DFT results

| compound | symmetry | system | functional | remark | theoretical Eg [eV] | observed |
|---|---|---|---|---|---|---|
| GeS2 | P42/mnm | - | LDA | - | 0.00 | GeS2 (amorphous): optical gap = 3.2 eV (298 K, approximate) |
| Ta3VO10 | Pm, #6 | at 5 GPa | PBEsol | - | 1.52 | - |
| CsHgAs3O6 | R3 | +2% biaxial strain in the (0001) plane, other dimensions held | HSE06@PBE | - | 2.51 | - |
| InGa4N5 | R3m | -1.5% biaxial strain in the (0001) plane | PBEsol | - | 0.60 | InGa4N5 (alloy, P63mc): band gap = 2.58 eV (film, 51 nm, band-edge photoluminescence peak) |
| RbPbI2Br | P4/mmm, #123 | at 1.5 GPa | HSE06@PBE | - | 1.58 | - |
| Li3InN2 | I41/amd, #141 | - | PBEsol | doubtful: the gap is so narrow that the bands may be crossed or inverted | 0.08 | - |
| Nb4TiN5 | I4/mmm, #139 | - | r2SCAN+D3(BJ) | - | 0.00 | - |
| YSc2N3 | P-3m1, #164 | -0.5% biaxial strain in the (0001) plane | PBEsol | - | 0.00 | - |
| HfSiC2 | P3m1, #156 | - | HSE06 | - | 1.58 | - |
| ordered Ge0.125Si0.875C | P3m1, #156 | - | HSE06@PBE | - | 2.78 | - |
| ordered AlAs0.75Sb0.25 | R3m, #160 | - | PBEsol | - | 0.54 | - |
| ordered NaBr0.25Cl0.75 | Pm-3m, #221 | +4.5% biaxial strain in the (001) plane | HSE06@PBE | - | 5.85 | - |
| 4H-SiC | - | at 12 GPa, started as P63mc (form 1) | PBEsol | - | 2.13 | SiC (4H, P63mc) at ambient pressure: band gap = 3.28 eV |
| YSc2AlN4 | Cmme, #67 | - | LAK | - | 1.00 | - |
| B-phase VO2 | - | -3% uniaxial strain along [100], other dimensions held | PBEsol | - | 0.00 | VO2 (C2/m): band gap = 0.6 eV (give or take 0.1, in a phase that strain holds, at an unstated temperature, by infrared spectroscopy and ellipsometry, on a twinned crystal) |
| Y2Sc2InN5 | R3m, #160 | -3% biaxial strain in the (11-20) plane | PBE | - | 0.54 | - |